First-principles data

crystal & space group & case & method & volume [Å³/atom] & experiment \\
\hline
MnPdPt & Pnma & - & r²SCAN & 15 & - \\
Be2Mo2BN5 & R3m & - & r²SCAN & 8 & - \\
CaAl24O36 & Amm2 & - & HSE & 10 & - \\
Y4InN5 & R-3m & - & r2SCAN+rVV10 & 14 & - \\
Ga2TiO2 & C2221 & - & r²SCAN & 14 & - \\
PtTi2Te4 & P2/m & - & r2SCAN+rVV10 & 26 & - \\
PrH3 & Pnma & - & r²SCAN & 11 & - \\
ScNbO3 & Pca21 & - & r²SCAN & 12 & - \\
CoGaSb2 & P21/c & - & r2SCAN+rVV10 & 20 & - \\
HfInPo & P-3m1 & - & r2SCAN+rVV10 & 30 & - \\
Cr2ZnGe & P4/mmm & - & r²SCAN & 15 & - \\
YPtGe & I41md & - & r²SCAN & 21 & - \\
ZnPdScF7 & P-1 & - & r²SCAN & 13 & - \\
Ba2Sc2Se5 & C2/m & - & r²SCAN & 29 & - \\
LuScO3 & P63cm & - & r²SCAN & 13 & - \\
Ga2TiO4Se & C2 & - & r2SCAN+U+rVV10 & 13 & - \\
Cu2Ge2Te3 & P31 & - & r2SCAN+rVV10 & 26 & - \\
Ta5C3 & R-3m & - & r²SCAN & 13 & - \\
ZrF4 & P-1 & treated as non-magnetic & r2SCAN+rVV10 & 14 & ZrF4 (P42/m): volume = 12.04 Å³/atom (293 K, diffraction) \\
MoSe3 & P2 & - & r2SCAN+rVV10 & 24 & - \\
Bi2Cd2Mn3In4Te8 & Pmm2 & - & r2SCAN+rVV10 & 35 & - \\
ScCuSi & P-62m & - & r²SCAN & 15 & - \\
wolframite-type InVO4 & P2/c & - & GGA-PBEsol & 11 & InVO4 (Cmcm): volume = 13.53 Å³/atom (diffraction) \\
ZnMn2S3 & Cmc21 & - & r²SCAN & 21 & - \\
Sc2Br3 & C2/m & - & r2SCAN+rVV10 & 28 & - \\
CuGaMoO5 & P-1 & - & r²SCAN & 12 & - \\
monoclinic TlGaSe2 & - & - & r²SCAN & 29 & volume = 28.00 Å³/atom (diffraction) \\
cubic perovskite RbVF3 & - & - & r2SCAN+U & 15 & volume = 14.63 Å³/atom (diffraction) \\
Mo5N6 & P63/mcm & treated as non-magnetic & r²SCAN & 10 & - \\
orthorhombic LaInO3 & Pnma & - & HSE & 14 & volume = 13.97 Å³/atom (295 K, diffraction) \\
CsPO3 & P-421c & - & r2SCAN0 & 18 & - \\
Ga2RuO7 & Pa-3 & - & r2SCAN+rVV10 & 13 & - \\